Li_{Cu} in L12 PdCu3 (with 4.17% lithium) was studied in r2SCAN, where its average DOS within approximately ±0.4 eV of the Fermi level equals 0.344 states/eV per atom.
Within PBEsol, ordered Cd0.5Hg0.5S0.5Te0.5 (Cm) ((11-20) biaxial strain ε∥ = +1.5%, ordered-cell indexing) is found to have an a-axis lattice constant of 7.673 Å, a unit cell dimension b of 4.295 Å and a cell length c of 7.280 Å.
The (0 1 0) facet of Ga2AlB2P5 (Cm) (5.3 Å thick) was studied in MS1, where its electron affinity (EA) equals 5.22 eV.
Within LDA, Fe_{Cu} in CoCuSn4 (P4/mmm) (substituted fraction x = 1/4) (remark: doubtful: it includes the strain energy of another functional's geometry) is found to have a substitution energy E_sub of -0.12 eV.
Within MS-B86bl, Re_{Ag} in PtAg3 (Pm-3m) (substituted fraction x = 1/24) is found to have an average DOS within approximately ±0.4 eV of the Fermi level of 0.396 states/eV per atom.
A freestanding sheet of NbMo3S8 (Cm) (1 ML) was studied in HSE06+D3(BJ), where its average DOS within approximately ±0.2 eV of the Fermi level equals 0.172 states/eV per atom.
Within HSE06, P substituting for Ge (site 4 of 4) in Sn5Ge7 (P-4m2) (1 in 14) (remark: doubtful: it includes the strain energy of another functional's geometry) is found to have a substitution energy E_sub of 0.48 eV.
Within PBEsol, CrPdAgAu (Pmmm) is found to have a magnetic moment per atom of 1.03 Bohr magnetons per atom.
ordered Mg0.5Zn0.5Ag (Fm-3m) was studied in r2SCAN, where its a-axis lattice constant equals 6.421 Å. Measurements on it find a = 6.452 Å (diffraction).
The (0 1 0) facet of ordered Cd0.2Zn0.8Te (Cm) (8.7 Å thick) was studied in r2SCAN, where its IP equals 5.48 eV.
Within r2SCAN, Sn_{Ga} (site 3 of 3) in Ca2Cu3ZnGa4 (P-4m2) (substituted fraction x = 1/16) (remark: doubtful: the cells may differ in a second way, such as a distortion that only some of them made, so their differences needn't come from the stated change) is found to have a substitution energy E_sub of -0.03 eV.
Ba_{Hf} in scheelite-type hafnium germanate (substituted fraction x = 1/4) was studied in RS-DDH, where its calculated maximum bandgap in the neighbourhood of the Fermi energy equals 4.264 eV, its calculated gap between the highest occupied and lowest unoccupied levels equals 0.798 eV, its net spin magnetisation per cell equals 2 Bohr magnetons and its highest spin magnetic moment among all atomic sites equals 0.348 Bohr magnetons.